Simulation summary

Compound  Space group  Case  Functional  Remark  Computed smallest direct gap [eV]  experimental value
hafnium zirconate  Pc, #7  +0.75% uniaxial strain along [001]  HSE06@PBE  -  5.777  -
HfZr3O8  P-42m, #111  -  r2SCAN+D3(BJ)  -  4.816  -
alpha-trisilicon tetranitride  -  -  DFT (PBEsol)  -  4.602  optical gap = 5.6 eV (powder, diffuse reflectance edge)
Ag2PbGeSe4  Ama2, #40  on the lattice of Ag2PbGeS4  HSE06@PBE  -  1.448  -
zinc blende boron monophosphide  -  -4.5% uniaxial strain along [111], other dimensions held  GW (G0W0@PBE)  -  3.822  BP (F-43m): smallest direct gap = 4.25 eV (film, photo- and electroreflectance)
KBiHf2O6  Pmm2, #25  -3% uniaxial strain along [010]  HSE06@PBE  -  5.052  -
Y2Ge2O5  P-3m1, #164  on the lattice of Sc2Ge2O5  rVV10  -  1.116  -
GeSi5N8  I-4, #82  +3% biaxial strain in the (110) plane, other dimensions held  HSE06@PBE  -  4.473  -
GeSiN2O  P21, #4  -1.5% biaxial strain in the (100) plane  PBEsol+D3(BJ)  -  3.806  -
SnGeSi6  Pm, #6  -0.75% uniaxial strain along [010]  rSCAN  -  0.415  -
InAlPAs  Pmm2, #25  at 1 GPa  PBE+rVV10L  -  0.962  -
cassiterite (tin(IV) oxide)  -  +1.5% biaxial strain in the (001) plane  GW (G0W0@PBE)  -  1.813  SnO2 (P42/mnm): band gap = 3.5 eV (n-type electrode)
Ga2CS  P3m1, #156  -  GW (G0W0@PBE)  -  2.188  -
CdI2-type MgI2  P-3m1  -  HSE06@PBE  -  4.743  -
aluminium nitride  P63/mmc, #194  -  HSE06@PBE  -  3.830  AlN (F-43m): smallest direct gap = 5.93 eV (film, spectroscopic ellipsometry)
Na2Li2Se3S  P3m1, #156  -  GW (G0W0@PBE)  -  1.506  -
wurtzite InAs  P63mc  +1% biaxial strain in the (0001) plane, other dimensions held  HSE06 hybrid DFT  -  0.422  InAs (wurtzite, P63mc): band gap = 0.44 eV (nanostructure, 300 K, polarized photocurrent spectroscopy)
CuGaCl4  Cmmm, #65  at 2 GPa  HSE06 hybrid DFT  -  1.655  -
indium sesquitelluride  -  sheet, on the lattice of Sb2Te3  PBE+D3  -  0.925  -
NaLiBa2Bi2  P-62m, #189  -  HSE06@PBE  -  1.004  -
CdZn3O4  Cm  +2.25% biaxial strain in the (001) plane  DFT (PBEsol)  -  0.188  CdZn3O4 (alloy, P63mc): band gap = 2.46 eV (film, near-band-edge luminescence)
zinkosite (anhydrous zinc sulfate)  -  -0.8% uniaxial strain along [010]  HSE06@PBE  doubtful: the cell may not be fully relaxed  6.259  -
InGaO3  R3c, #161  -  HSE06@PBE  -  3.374  InGaO3 (β-Ga2O3 type, C2/m): band gap = 3.3 eV (approximate)
alpha-quartz germanium oxide  P3221, #154  -  LDA+U  -  3.232  band gap = 6.6 eV (hexagonal, quartz type)
YAlTaNbO8  P2, #3  -  DFT (PBEsol)  -  3.515  -
B20 RuGe  P213, #198  at 3 GPa  PBE0@PBE  doubtful: the step to a band edge, which was taken from another method's bands, may not hold here  0.877  RuGe (B20 cubic, P213) at ambient pressure: band gap = 0.15 eV (ceramic, electrical resistivity)
ScAl3O6  R3  -  PBE0  -  7.837  -
LuGaO3  P63/mmc, #194  -  HSE06@PBE  -  4.264  -
trigonal tellurium  P3121, #152  +2% biaxial strain in the (0001) plane, other dimensions held  GW (G0W0@PBE)  -  0.612  unstrained Te (P3121): band gap = 0.33 eV
MgCdSe2  P3m1, #156  -  vdW-DF-C09  -  1.425  -
GeSe  -  sheet  HSE06@PBE  -  1.247  -
lead zirconium oxide  Amm2, #38  at 6 GPa  DFT-LDA  -  2.750  -